Calculated properties

LaSn2Te4 [Cmcm, #63]
functional: r2SCAN+rVV10
width of the hyperbolic region: 0.15 eV
mean imaginary dielectric constant ε₂ due to interband transitions at wavelengths of 800 to 2500 nm: 4.9

CdV2(P2O7)2 [P-1, #2]
functional: r2SCAN+U shifted to the HSE06 gap
E_onset (direct absorption, α = 1/μm): 3.17 eV
calculated blueshift of the absorption onset from the bandgap: 0.12 eV
E_onset (direct absorption, α = 10/μm): 5.23 eV
absorption coefficient at 589 nm from direct transitions: 0.00 per μm
ideal solar cell efficiency for a 0.5 μm thick absorber with direct absorption only: 1.9 %

AcRuO4Br [C2/m, #12]
functional: r2SCAN
energy above the convex hull: 56 meV atom⁻¹
atomization energy per atom: 5.11 eV atom⁻¹
density: 5.31 g cm⁻³
formation energy with SOC: -1.890 eV atom⁻¹

AgCu6VMo5O24 [P1, #1]
functional: r2SCAN
electron effective mass m*: 44.00 m_0

BaRhIrGa2 [I-4m2]
functional: r2SCAN
⟨V_Bader⟩(Ba): 24.6 Å3
⟨V_Bader⟩(Rh): 20.7 Å3
⟨V_Bader⟩(Ir): 23.9 Å3
⟨V_Bader⟩(Ga): 17.1 Å3

Zn2FeTa2O8 [C2/c, #15]
functional: r2SCAN+U
rigidity modulus: 50.7 GPa
elastic modulus: 136 GPa
ν: 0.34
density: 7.60 g cm⁻³
modulus of hydrostatic compression: 143 GPa
universal anisotropy: 0.60

Mg2OsH6 [Fm-3m, #225]
functional: r2SCAN+SOC
band gap Eg including spin-orbit coupling (r2SCAN): 3.67 eV

ZnAl2Te4 [Fd-3m, #227]
functional: r2SCAN+rVV10 shifted to the HSE06 gap
absorption coefficient at 589 nm from direct transitions: 3.4 per μm
ideal solar cell efficiency for a 0.5 μm thick absorber with direct absorption only: 19.9 %

Nb3O7F [Cmmm, #65]
functional: r2SCAN
n(Nb 4d) per atom summed over filled states: 2.4
occupied Nb 4d band centre relative to the VBM: -4.17 eV
n(O 2p) per atom summed over filled states: 4.8
occupied O 2p band centre relative to the VBM: -2.68 eV
n(F 2p) per atom summed over filled states: 5.5
occupied F 2p band centre relative to the VBM: -6.52 eV

RhIr3Ge4 [Pm]
functional: r2SCAN
bulk modulus B0: 179 GPa

CsRbAsH [Cm, #8]
functional: r2SCAN+rVV10
mean atomic volume: 30.8 A^3/atom

Tl3AlCr2Se6 [C2/m]
functional: r2SCAN
spontaneous magnetization: 0.25 T
spin polarization at EF: 73 %

Li2SrPbSb2 [P-3m1, #164]
functional: r2SCAN shifted to the HSE06 gap+SOC
no(589 nm): 4.43
c-axis refractive index at 589 nm: 4.62

MnPt4 [C2/m, #12]
functional: r2SCAN
ΔEf: -0.41 eV atom⁻¹

PtInSi [P4/nmm, #129]
functional: r2SCAN
⟨V_Bader⟩(Pt): 24.6 Å3
⟨V_Bader⟩(In): 19.3 Å3
⟨V_Bader⟩(Si): 11.9 Å3

CrMnAs [P4/nmm, #129]
functional: r2SCAN
ωp: 1.08 eV
root-mean-square Fermi velocity: 2.31 ×10⁵ m/s
figure of merit ρ0λ: 104 ×10⁻¹⁶ Ω m²
minimum unscreened plasma frequency: 0.93 eV
plasma frequency along the direction where it is highest: 1.15 eV
product of resistivity and electron mean free path along the most favourable axis: 90.5 ×10⁻¹⁶ Ω m²

Y4GaSi3 [Pmm2, #25]
functional: r2SCAN
n(Y 4d) per atom summed over filled states: 2.1
DOS-weighted average of E − EF over occupied Y 4d states: -2.03 eV
n(Ga 4s) per atom summed over filled states: 1.1
DOS-weighted average of E − EF over occupied Ga 4s states: -6.56 eV
n(Ga 4p) per atom summed over filled states: 2.4
DOS-weighted average of E − EF over occupied Ga 4p states: -2.34 eV

Ca2As [Fm-3m, #225]
functional: r2SCAN+rVV10
mean imaginary dielectric constant ε₂ due to interband transitions at wavelengths of 800 to 2500 nm: 0.65

Eu3Ga4Ge6 [C2/m]
functional: r2SCAN
mean atomic volume: 21.8 A^3/atom
expt.: volume = 22.04 Å³/atom (diffraction)

Ba5Ag2Au5 [C2/m, #12]
functional: r2SCAN
nearest-neighbour Ag–Au distance: 2.81 Å
nearest-neighbour spacing d(Au–Au): 3.01 Å
nearest-neighbour Ba–Au distance: 3.32 Å
nearest-neighbour Ba–Ag distance: 3.40 Å

Ba2LaRuO6 [R-3, #148], 99Ru Mössbauer spectrum
functional: r2SCAN
isomeric shift of ruthenium referred to Ru metal: 0.08 mm/s
e²qQ for Ru: 0.03 mm/s
principal EFG component Vzz at the Ru site: 0.33 ×10²¹ V/m²
η of the EFG at Ru: 0.07

SrPd2Sn4 [Pnma, #62]
functional: r2SCAN
nearest-neighbour Pd–Sn distance: 2.75 Å
nearest-neighbour Sr–Sn distance: 3.28 Å

ScFe10Si2 [Immm, #71]
functional: r2SCAN
bulk modulus B0: 149 GPa

HgCd4S5 [R3m, #160]
functional: r2SCAN+rVV10 shifted to the HSE06 gap
static index of refraction (electronic only): 2.41
high-frequency dielectric constant: 5.82
refractive index n (λ = 589 nm): 2.55
long-wavelength Δn: 0.022
birefringence (λ = 589 nm): 0.073
E_onset (direct absorption, α = 1/μm): 1.57 eV